First-principles data

orthorhombic WNiRbCl6 [#26] | r2SCAN+U+rVV10 | formation energy -1.28 eV/atom
LiLaSiS4 [Ama2] | HSEsol | formation energy -1.61 eV/atom
orthorhombic CrNa2O3 [#63] | r2SCAN+U | formation energy -1.91 eV/atom
Pm4Bi2O9 [Cm] | DFT (r2SCAN) | formation energy -2.87 eV/atom
tetragonal CBr4 (carbon tetrabromide) [#121] | r2SCAN+rVV10 | formation energy 0.21 eV/atom
rhombohedral CaSrN [#160] | r2SCAN+rVV10 | formation energy -0.81 eV/atom
orthorhombic SnNi2Gd6 [#71] | DFT (r2SCAN) | formation energy -0.35 eV/atom
orthorhombic RuSb [#62] | DFT (r2SCAN) | formation energy -0.15 eV/atom
cubic HfNaCsF6 [#216] | hybrid DFT (HSE06) | formation energy -3.54 eV/atom
monoclinic Pt2GdGe2 [#14] | DFT (r2SCAN) | formation energy -0.95 eV/atom
Al4CO4 [Cc] | DFT (r2SCAN) | formation energy -2.49 eV/atom [measured: Al4CO4 (Cmc21): formation enthalpy = -2303 kJ/mol (powder, 298.15 K, vapour pressure measurements)]
triclinic NbScFeO6 [#1] | r2SCAN+U | formation energy -2.63 eV/atom
NH2Se3Br2 [P-1] | r2SCAN+D4 | formation energy -0.10 eV/atom
normal spinel magnesium indium oxide | DFT (PBE) | formation energy -1.85 eV/atom
cubic SnTaMn2 [#225] | DFT (r2SCAN) | formation energy -0.05 eV/atom
Cu2ZnSiTe4 [I-4] | HSEsol | formation energy -0.30 eV/atom
orthorhombic Fe2S3 (ferric sulfide) [#44] | DFT (r2SCAN) | formation energy -0.47 eV/atom
orthorhombic BOF (boron oxyfluoride) [#33] | r2SCAN+D4 | formation energy -2.74 eV/atom [measured: B3O3F3 (phase not stated): formation enthalpy = -2454 kJ/mol, or -2.826 eV/atom (298.15 K, solution calorimetry)]
tetragonal Bi2OSe2 [#129] | vdW-DF-cx | formation energy -0.68 eV/atom
monoclinic Pd2MnF6 [#3] | r2SCAN+U | formation energy -1.91 eV/atom
orthorhombic NbLu2LiO6 [#31] | hybrid DFT (HSE06) | formation energy -3.18 eV/atom
tetragonal PuUSe5 [#105] | DFT (r2SCAN) | formation energy -1.41 eV/atom
orthorhombic BaVS3 (barium vanadium sulfide) [#36] | DFT (r2SCAN) | formation energy -1.66 eV/atom
cubic RbCs3Te [#221], no spin | DFT (PBE) | formation energy -0.55 eV/atom
tetragonal Be2SiS4 [#121] | DFT (r2SCAN) | formation energy -0.98 eV/atom
TiVB4 [P6/mmm] | DFT (r2SCAN) | formation energy -0.94 eV/atom
orthorhombic Bi4HgCaBa4 [#23] | DFT (PBEsol) | formation energy -0.85 eV/atom
cubic CsTaF6 (cesium hexafluorotantalate(V)) [#225] | DFT (r2SCAN) | formation energy -3.50 eV/atom
Li3MnF5 [P21] | DFT (PBE) | formation energy -2.68 eV/atom
YbTe [F-43m] | DFT (PBE) | formation energy -1.23 eV/atom
triclinic Mn6Ni5K6O23 [#1] | r2SCAN+U | formation energy -1.60 eV/atom
rhombohedral PdMnI [#160] | r2SCAN+rVV10 | formation energy -0.01 eV/atom